Simulation summary

## In₂Zn₃Te₆ (R3)
r2SCAN+rVV10 results
energy above hull: 19 meV/atom
cohesive energy: 2.78 eV/atom
density: 5.71 g/cm³
formation energy with spin-orbit coupling: -0.469 eV/atom

## InF₂ (C2/c)
r2SCAN results
vibrational free energy (50 K): 38 meV/atom
vibrational free energy (100 K): 34 meV/atom
vibrational free energy (200 K): 14 meV/atom
vibrational free energy (298 K): -15 meV/atom
vibrational free energy (600 K): -146 meV/atom
vibrational free energy (1000 K): -377 meV/atom

## Zr(PO4)F (C2/c), holes
r2SCAN + spin-orbit coupling results
remark: The holes are so heavy that they may hop rather than move in bands, which the calculation assumes
Seebeck coefficient at 600 K (doping 1e+18 per cm³): 838 μV/K
Seebeck coefficient at 600 K (doping 1e+19 per cm³): 640 μV/K
Seebeck coefficient at 600 K (doping 1e+20 per cm³): 441 μV/K
Seebeck coefficient at 600 K (doping 1e+21 per cm³): 242 μV/K

## Ag₂GeTe₂S (Cmc2₁)
r2SCAN + spin-orbit coupling results
remark: The undoped crystal's own electrons and holes change the coefficient by 10 μV/K or more up to 10¹⁸ per cm³ at 300 K, up to 10¹⁹ at 600 K and up to 10²⁰ at 900 K, and the second set's often at heavier doping and lower temperature too. Those values, of which some even have their sign reversed, hang on the gap, and on giving electrons and holes the same relaxation time. r2SCAN usually makes a gap too narrow. HSE06 gives these bands a gap of 0.62 eV
undoped conductivity over relaxation time (c, 300 K): 0.046 ×10¹⁸ per Ω m s
undoped conductivity over relaxation time (c, 600 K): 0.68 ×10¹⁸ per Ω m s
undoped conductivity over relaxation time (c, 900 K): 1.9 ×10¹⁸ per Ω m s

## Ba2InSbSe5 (Cmc21)
r2SCAN+rVV10 results
volume: 29.9 Å³/atom
expt.: volume 29.56 Å³/atom (153 K, diffraction)

## hexagonal HgO, hole-type charge carriers
r2SCAN + spin-orbit coupling results
Seebeck coefficient at 600 K (doping 1e+18 per cm³): 776 μV/K
Seebeck coefficient at 600 K (doping 1e+19 per cm³): 578 μV/K
Seebeck coefficient at 600 K (doping 1e+20 per cm³): 381 μV/K
Seebeck coefficient at 600 K (doping 1e+21 per cm³): 192 μV/K

## LiNbO3-type TiMgO₃
r2SCAN results
spontaneous polarisation: 109 μC/cm²
switching barrier upper bound: 105 meV/atom
polar well depth upper bound: 105 meV/atom
ideal switching field upper bound: 23.8 MV/cm
non-polar reference's energy above the crystal: 105 meV/atom

## alpha-Cu3V2O8 (P-1), at 600 K
r2SCAN results
median speed (heat carriers along the worst direction): 1.1 km/s
median lifetime (heat carriers along the worst direction): 1.4 ps